Computed values

- MgZn2O3 in #186: GGA-PBE hole mass (harmonic mean over directions) 0.657 m_e
- WMoSe4, two-dimensional structure, +4% biaxial strain in its plane: GGA-PBE mean distance to the nearest neighbour 2.570 Å, height between the outermost atoms 3.260 Å, shortest distance from Mo to its first shell of neighbours 2.573 Å, longest distance from Mo to its first shell of neighbours 2.582 Å
- CdScInO4 in R3m, -1.5% uniaxial strain along [0001]: PBE0 calculated smallest direct gap 3.341 eV
- Co3Ni3Sn4TeS3 in #8, -2.4% uniaxial strain along [010], other dimensions held: PET-OMAD-S (machine-learned potential) energy relative to the unstrained cell 4.458 meV/atom, uniaxial stress, positive in tension -3.898 GPa
- bcc tantalum: GGA-PBEsol bulk modulus 209 GPa; vs lab value: bulk modulus 190 GPa (298 K)
- fluorite-type CoSi2 in Fm-3m, +1.5% biaxial strain in the (001) plane: GFN1-xTB (tight binding) energy relative to the unstrained cell 3.226 meV/atom, mean in-plane stress, positive in tension 2.435 GPa
- M'-YTaO4 in P2/c, +1.2% biaxial strain in the (010) plane: PET-OMAD-S (machine-learned potential) volume 12.3 Å³ per atom; vs lab value: unstrained YTaO4 (P2/c): volume 12.25 Å³/atom (diffraction)
- rock-salt zirconium nitride, +1.5% biaxial strain in the (001) plane: GGA-PBE lowest optical phonon at the zone centre (negative if imaginary) 437.5 cm⁻¹